First-principles data

Formula & Space group & System & Method & Remark & Result & expt. \\
\hline
hexagonal CaZn2 & P6/mmm & -2% (0001) biaxial strain & r2SCAN meta-GGA & doubtful & elastic strain energy 3.821 meV atom⁻¹ & - \\
trigonal NbW2ReSe8 & P3m1 & - & DFT (PBE) & - & magnetic moment per atom 0.04 μ_B/atom & - \\
orthorhombic ordered In0.5Al0.5As0.5Sb0.5 & Pmm2 & same cell size and shape as InGaAsSb & MACE-MPA-0 (machine-learned potential) & - & Voigt–Reuss–Hill shear modulus 22.46 GPa; E_Hill 58.38 GPa & - \\
trigonal lanthanum gadolinium oxide & P3m1 & -1% (0001) biaxial strain & DFT (PBE) & - & length of lattice vector a 3.808 Å; c lattice constant 6.140 Å; mass density 7.413 g/cm³; average nearest-neighbor distance ⟨dNN⟩ 2.355 Å; d_min(La–first shell) 2.341 Å; maximum first-shell La–neighbour separation r_max 2.626 Å & - \\
marcasite ruthenium diphosphide & - & uniaxial ε_[100] = +3%, ε⊥ = 0 & r2SCAN meta-GGA & without LO-TO splitting & maximum zone-center phonon frequency (no LO-TO splitting) 487 cm⁻¹ & - \\
rutile MgF2 & P42/mnm & -1% biaxial strain in the (001) plane & DFT (PBEsol) & - & perpendicular strain ε⊥ along the (001) normal 0.663 % & - \\
Chevrel-phase NaMo6Se8 & - & +2% (10-10) biaxial strain & GFN1-xTB (tight binding) & - & V/N 20.7 A^3/atom & unstrained NaMo6Se8 (R-3): volume 20.66 Å³/atom (300 K, diffraction) \\
tetragonal KScTi2O6 & I-42m & - & DFT (PBEsol) & - & direction-averaged hole mass mh (harmonic mean) 1.067 m₀ & - \\